Calculated properties

Sr2RhZn (space group Amm2, orthorhombic) / r²SCAN / electrical resistivity at 300 K 23.4 uOhm cm
Zr2AlSi2 (space group Immm, orthorhombic) / r²SCAN / electrical resistivity at 300 K 22.6 uOhm cm
V2H (space group I4_1/amd, tetragonal) / GGA-PBEsol / electrical resistivity at 300 K 24.2 uOhm cm
ordered NiGe0.5Si0.5 (space group Pmc2_1, orthorhombic) / GGA-PBEsol / electrical resistivity at 300 K 10.0 uOhm cm
Ti3TaAl4 (space group C2, monoclinic) / r²SCAN / electrical resistivity at 300 K 116.7 uOhm cm
Sc3Si5 (space group P-62m, hexagonal) / r²SCAN / electrical resistivity at 300 K 41.3 uOhm cm
HfTi2 (space group P6/mmm, hexagonal) / r²SCAN / electrical resistivity at 300 K 54.9 uOhm cm
Ag3Zn (space group I4/mmm, tetragonal) / r²SCAN / electrical resistivity at 300 K 4.2 uOhm cm
TiWMoIr (space group F-43m) / r²SCAN / electrical resistivity at 300 K 48.7 uOhm cm
BaCa3Pd (space group Pm-3m) / GGA-PBEsol / electrical resistivity at 300 K 42.3 uOhm cm
AlRu (space group P4/mmm, tetragonal) / r²SCAN / electrical resistivity at 300 K 6.8 uOhm cm [experimental value: AlRu (Pm-3m): resistivity 14.3 μΩ cm (polycrystal, 300 K, van der Pauw)]
Pt2CdCu (space group P4mm, tetragonal) / GGA-PBEsol (remark: doubtful) / electrical resistivity at 300 K 6.2 uOhm cm
ordered TiSi0.5Sn0.5 (space group I-4m2, tetragonal), on the lattice of Ti2AlSn / r²SCAN / electrical resistivity at 300 K 55.9 uOhm cm
LaAuIn5 (space group P4/mmm, tetragonal) / r²SCAN / electrical resistivity at 300 K 22.2 uOhm cm
TiVMo6 (space group P4/mmm, tetragonal) / GGA-PBEsol / electrical resistivity at 300 K 5.7 uOhm cm
Li2PdIn (space group F-43m) / r²SCAN / electrical resistivity at 300 K 8.5 uOhm cm
TaNb6Pd (space group I4/mmm) / GGA-PBEsol / electrical resistivity at 300 K 25.1 uOhm cm
HfPdAgIn (space group F-43m, cubic) / r²SCAN / electrical resistivity at 300 K 28.3 uOhm cm
Sc3Al4Ge2 (space group P-62m, hexagonal) / GGA-PBEsol / electrical resistivity at 300 K 70.3 uOhm cm
TiTa2Ru5Al2 (space group P4/mmm, tetragonal) / r²SCAN / electrical resistivity at 300 K 12.1 uOhm cm
Nb3Ni2 (space group I4/mmm, tetragonal) / r²SCAN / electrical resistivity at 300 K 27.0 uOhm cm
NbMoGe2 (space group P3m1, trigonal) / GGA-PBEsol / electrical resistivity at 300 K 41.1 uOhm cm
VSi2 (space group Fddd, orthorhombic) / r²SCAN / electrical resistivity at 300 K 25.5 uOhm cm [experimental value: VSi2 (hexagonal, P6222): resistivity 66 μΩ cm]
HfTiCN (space group I41md) / r²SCAN / electrical resistivity at 300 K 19.1 uOhm cm